{"formula": "PbBiPO5", "sg": "P-1, No. 2", "xc": "LDA", "calculated widest gap near the Fermi level [eV]": 3.374, "calculated gap between filled and empty levels [eV]": 3.374}
{"formula": "RbCu2VS4", "sg": "Ama2, No. 40", "case": "Te_S center (next to 2 Cu and 1 V), 1 out of 16", "xc": "DD-PBE0", "calculated widest gap near the Fermi level [eV]": 2.398, "calculated gap between filled and empty levels [eV]": 2.398, "experiment": "undoped RbCu2VS4 (Ama2): band gap 1.45 eV (optical measurement)"}
{"formula": "HgZnTe2", "sg": "P1", "xc": "LC-ωPBE+SOC", "calculated widest gap near the Fermi level [eV]": 4.931, "calculated gap between filled and empty levels [eV]": 4.931}
{"formula": "V3O7", "sg": "Pmmn", "case": "N substituting for O (site 1 of 3), 1 in 28", "xc": "r²SCAN+D3(BJ)", "calculated widest gap near the Fermi level [eV]": 1.253, "calculated gap between filled and empty levels [eV]": 0.272}
{"formula": "RbNbCl6", "sg": "R-3m, No. 166", "case": "S_Cl center, 1 out of 24", "xc": "HSE06", "remark": "doubtful", "calculated widest gap near the Fermi level [eV]": 1.435}
{"formula": "Zr2Ge3SiN8", "sg": "Imm2, No. 44", "xc": "SCAN", "calculated widest gap near the Fermi level [eV]": 0.452, "calculated gap between filled and empty levels [eV]": 0.452}
{"formula": "Mg3Cd3Zn2O8", "sg": "Amm2, No. 38", "xc": "r2SCAN", "calculated widest gap near the Fermi level [eV]": 1.099, "calculated gap between filled and empty levels [eV]": 1.099}
{"formula": "Ga7AlAs7Sb", "sg": "R3m, No. 160", "case": "V_Ga^× center (site 7 of 7), 48-atom supercell", "xc": "r2SCAN", "calculated widest gap near the Fermi level [eV]": 0.229, "calculated gap between filled and empty levels [eV]": 0.000}